Benchmark for Cs2Hg3I8·H2O (Cm)

Volume
- calculated, r2SCAN+rVV10: 36.5 Å³/atom
- lab: 36.67 Å³/atom (296 K, diffraction)